DFT results

AsCuSiZr (No. 129) was studied in DFT (PBE), where its calculated band gap equals 0.00 eV. Within vdW-DF2, HfN$_{4}$TiZr$_{2}$ (No. 44) (biaxial ε$_{∥}$ = +1.5%, (001) plane) is found to have a calculated band gap of 0.00 eV. thortveitite-type Ge$_{2}$In$_{2}$O$_{7}$ ([001] axis strained by +2.4%, remaining dimensions unchanged) was studied in PBE+D3, where its calculated band gap equals 1.78 eV. When unstrained Ge2In2O7 (C2/m) is measured, the band gap is 4.43 eV. Within DFT (PBEsol), In$_{3}$N$_{8}$V$_{3}$ (No. 174) (biaxial ε$_{∥}$ = -0.8%, (0001) plane) (remark: doubtful: the gap is so narrow that the bands may be crossed or inverted) is found to have a calculated band gap of 0.07 eV. Within DFT (PBEsol), ordered Ga$_{0.5}$Al$_{1.5}$O$_{3}$ (No. 6) (biaxial ε$_{∥}$ = +0.8%, (001) plane) is found to have a calculated band gap of 3.18 eV. As measured, Ga0.5Al1.5O3 (alloy, R-3c) has a band gap of 7.88 eV (film, XPS energy-loss onset). Within hybrid DFT (HSE06), GeSe$_{2}$ (No. 122) is found to have a calculated band gap of 2.49 eV. As measured, GeSe2 (amorphous) has an optical gap of 2.2 eV (optical absorption). ordered AlAs$_{0.5}$Sb$_{0.5}$ (No. 115) (biaxial ε$_{∥}$ = +1%, (001) plane) was studied in GW (G0W0 from PBE), where its calculated band gap equals 1.07 eV. O$_{6}$Pb$_{2}$TiZr (No. 38) ([100] axis strained by +2%, remaining dimensions unchanged) was studied in DFT (LDA), where its calculated band gap equals 2.17 eV. Se$_{2}$Si (No. 72) was studied in r2SCAN+D3(BJ), where its calculated band gap equals 2.00 eV. As measured, Se2Si (phase not stated) has a band gap of 2.4 eV. InSi (No. 221) was studied in DFT (PBE), where its calculated band gap equals 0.00 eV. Within DFT (PBE), AlGaO$_{3}$ (No. 155) (biaxial ε$_{∥}$ = +2%, (0001) plane) is found to have a calculated band gap of 3.65 eV. When AlGaO3 (alloy, R-3c) is measured, the band gap is 6.45 eV (film, XPS energy-loss onset). Within DFT (PBE), AgCuAu2Sn2 (Immm) (+1.5% uniaxial strain along [001], other dimensions held) is found to have a calculated band gap of 0.00 eV. A 2D sheet of ordered ZrS$_{1.5}$Se$_{0.5}$ was studied in hybrid DFT (HSE06), where its calculated band gap equals 1.66 eV. Sr2SnTiO6 (P4/mmm) was studied in PBE+U, where its calculated band gap equals 2.32 eV. Within hybrid DFT (HSE06), Ga$_{2}$LaO$_{6}$Sc (No. 121) is found to have a calculated band gap of 4.75 eV. NbTi3Si2Ge2 (Pmmm) (-0.75% uniaxial strain along [001]) was studied in DFT (LDA), where its calculated band gap equals 0.00 eV. ordered Mg$_{0.25}$Zn$_{0.75}$O (No. 25) was studied in HSE06@PBE, where its calculated band gap equals 2.90 eV. In experiments on Mg0.25Zn0.75O (alloy, P63mc), the band gap is 3.83 eV (film, optical absorption). ordered Hf$_{0.5}$Zr$_{0.5}$O$_{2}$ (No. 7) (biaxial ε$_{∥}$ = -1%, (100) plane) was studied in HSE06@PBE, where its calculated band gap equals 5.83 eV. BGa$_{7}$N$_{8}$ (No. 6) was studied in HSE06@PBE, where its calculated band gap equals 3.56 eV. Within GW (G0W0 from PBE), AgCl$_{2}$Li (No. 123) is found to have a calculated band gap of 2.93 eV. marcasite-type FeSe$_{2}$ (No. 58) was studied in GW (G0W0 from PBE), where its calculated band gap equals 0.64 eV. Experiment gives it a band gap of 0.9 eV. Within HSE06+D3(BJ)-ATM, ordered Zn$_{0.25}$Cd$_{0.75}$O (No. 215) is found to have a calculated band gap of 1.21 eV. As measured, Zn0.25Cd0.75O (alloy, Fm-3m) has an optical gap of 2.8 eV. Within DFT (PBEsol), Pt3Pd (Cmmm) (+1% uniaxial strain along [100]) is found to have a calculated band gap of 0.00 eV. Within HSE06@PBE, Cd$_{2}$Mg$_{2}$Se$_{3}$Te (No. 25) is found to have a calculated band gap of 1.73 eV. Within DFT (PBEsol), LaCo2As2 (I4/mmm) (on the lattice of LaPd2As2) is found to have a calculated band gap of 0.00 eV. Cl$_{2}$Mn (No. 12) was studied in hybrid DFT (HSE06), where its calculated band gap equals 4.95 eV. Within PBE0@PBE, ordered CdSe$_{0.5}$S$_{0.5}$ (No. 115) is found to have a calculated band gap of 2.36 eV. Within HSE06@PBE, wurtzite AlSb (P63mc) (+2.4% biaxial strain in the (11-20) plane, other dimensions held) is found to have a calculated band gap of 1.38 eV. Experiment gives unstrained AlSb (cubic, F-43m) a band gap of 1.62 eV (298 K). Within hybrid DFT (HSE06), half-Heusler PtSbSc (No. 216) is found to have a calculated band gap of 0.98 eV. Within GW (G0W0 from PBEsol), InLiO$_{2}$ (No. 129) (biaxial ε$_{∥}$ = +1.5%, (001) plane) is found to have a calculated band gap of 2.67 eV. As measured, unstrained InLiO2 (tetragonal, I41/amd) has a band gap of 4.0 eV (powder, UV-vis diffuse reflectance). NiPdSn$_{2}$ (No. 31) (in the PdNiGe$_{2}$ lattice) was studied in DFT (PBEsol), where its calculated band gap equals 0.00 eV. Within DFT (LDA), GeBi3SbS7 (P3m1) is found to have a calculated band gap of 0.44 eV.